First-principles data

At the r2SCAN meta-GGA level, Ba2SnTe3 (space group C2/c) (remark: doubtful) shows a hole effective mass (harmonic mean over directions) of 1.311 m_0.

At the DFT-LDA level, HfSr$_2$S$_4$ (space group Pbam) shows a hole effective mass (harmonic mean over directions) of 0.575 m_0.

At the rev-vdW-DF2 level, Ga$_2$Si$_4$O$_{11}$ (space group P-1) (remark: doubtful) shows a hole effective mass (harmonic mean over directions) of 5.621 m_0.

At the HSE06+D3 level, C14H12Cl6Si2 (space group P-1) (+0.5% biaxial strain in the (001) plane) (remark: doubtful) shows a hole effective mass (harmonic mean over directions) of 4.770 m_0.

At the HSE06+D3(BJ) level, C$_{10}$H$_8$Br$_2$Cl$_2$N$_2$Pd (space group P-1) (remark: doubtful) shows a hole effective mass (harmonic mean over directions) of 5.204 m_0.

According to HSE06 hybrid DFT, β-FeSi$_2$ (biaxial ε$_∥$ = -3%, (100) plane) (remark: doubtful) has a hole effective mass (harmonic mean over directions) of 0.723 m_0. In the lab, unstrained FeSi2 (Cmce) shows a hole mass of 0.9 m_e (multi-band fit to Udono's measured conductivity).

At the r²SCAN+D3(BJ) level, In3Ga5Se5S3 (space group P3m1) shows a hole effective mass (harmonic mean over directions) of 0.384 m_0.

At the vdW-DF2 level, GaBN$_2$ (space group P-4m2) (+2% strain applied along the [110] axis) (remark: doubtful: the result may have an error that comes from the set-up or the analysis) shows a hole effective mass (harmonic mean over directions) of 0.587 m_0.

At the non-SCC DFTB+LJ (tight binding) level, C$_{20}$H$_{10}$N$_2$ (space group P-1) (at 3 gigapascals) shows a hole effective mass (harmonic mean over directions) of 5.857 m_0.

At the r²SCAN+D3(BJ) level, CdSbO$_2$F (space group P2$_1$/m) shows a hole effective mass (harmonic mean over directions) of 0.860 m_0.

At the r2SCAN meta-GGA level, MgCdO$_2$ (space group I-42d) shows a hole effective mass (harmonic mean over directions) of 1.028 m_0.

According to rev-vdW-DF2, C12H12Cl4N2Pd (space group P-1) (remark: doubtful) has a hole effective mass (harmonic mean over directions) of 2.674 m_0.

According to SOGGA, Sn$_8$TeO$_7$ (space group Cm) has a hole effective mass (harmonic mean over directions) of 0.824 m_0.

At the TASK level, 3R-WS$_2$ (space group R3m) (sheared by +4.5% between the [1-100] and [11-20] axes) shows a hole effective mass (harmonic mean over directions) of 0.675 m_0. Experimentally, WS2 (single layer, P63/mmc) has a hole mass of 0.39 m_e (monolayer, film, 300 K, parabolic fit of ARPES bands).

At the rVV10 level, C$_6$H$_9$N$_3$S$_2$ (space group P2$_1$) (biaxial ε$_∥$ = -3%, (001) plane) (remark: doubtful) shows a hole effective mass (harmonic mean over directions) of 4.154 m_0.

At the r2SCAN meta-GGA level, alpha-V$_2$Zn$_2$O$_7$ shows a hole effective mass (harmonic mean over directions) of 2.102 m_0.